| Compound | Symmetry | System | Functional | Remark | Result | observed |
|---|---|---|---|---|---|---|
| 2H-niobium(IV) sulfide | - | - | GFN1-xTB (tight binding) | doubtful: it relaxed to a cell whose proportions differ from the given one's by over 8% | electronic DOS in a window of about ±0.2 eV centered on the Fermi energy 1.392 states/eV per atom | - |
| double perovskite strontium copper tungstate | - | +0.75% biaxial strain parallel to (100) | DFT-PBEsol | - | atomic volume 12.4 Å³ per atom | unstrained Sr2CuWO6 (I4/m): volume = 12.40 Å³/atom (diffraction) |
| Bi2GeO5 | Cmc21 | +1% biaxial strain parallel to (100) | DFT-HSE06 | - | calculated band gap Eg 3.65 eV | Bi2GeO5 (orthorhombic, Cmc21): optical gap = 3.35 eV (powder, nanostructure, from absorption edge near 370 nm, nanosheet microflowers, UV-vis diffuse reflectance) |
| D022 NbPd3 | I4/mmm | +1.5% biaxial strain in the (110) plane | DFT-r2SCAN | - | (110) out-of-plane strain -1.125 % | - |
| Na2CdMnCl6 | R3 | - | DFT-r2SCAN | doubtful: it includes the strain energy of another functional's geometry | heat of formation -1.71 eV per atom | - |
| Nb2C | Pnma | - | PET-OMat-S (machine-learned potential) | - | heat of formation -0.50 eV per atom | Nb2C (β): formation enthalpy = -0.674 eV/atom (298.15 K) |
| RuNi2Cu3 | Pm | - | DFT-r2SCAN | - | electronic DOS in a window of about ±0.2 eV centered on the Fermi energy 0.981 states/eV per atom | - |
| Au2InAsSe4 | I-4 | - | MN15-L | - | calculated band gap Eg 0.54 eV | - |
| Al4P3Bi | I-42m | - | DFT-PBEsol | - | calculated band gap Eg 0.65 eV | - |
| MoPt4 | R-3m | - | MACE-MPA-0 (machine-learned potential) | without LO-TO splitting | maximum zone-center phonon frequency (no LO-TO splitting) 187 1/cm | - |
| Ni9GaGe2 | P4/mmm | - | N12 | - | net spin moment 0.02 μ_B/atom | - |
| RuCoCuAl | P4mm | - | LDA (VWN) | - | calculated band gap Eg 0.00 eV | - |
| Li2HSbS4 | P1 | - | B3LYP | - | calculated band gap Eg 3.43 eV | - |
| Pb2SiGe2 | Cm | [100] axis strained uniaxially by -2% | PET-MAD-S 1.6 (machine-learned potential) | - | E(ε) − E(0) 2.613 meV atom⁻¹; stress along the uniaxial loading direction (positive for tension) -1.453 GPa | - |
| ScTiTaO6 | P-31c | - | DFT (LDA) | - | calculated lowest direct bandgap 3.122 eV | - |
| MnGe2O5 | P-1 | same cell size and shape as HgGe2O5 | DFT-PBEsol | - | net spin moment 0.62 μ_B/atom | - |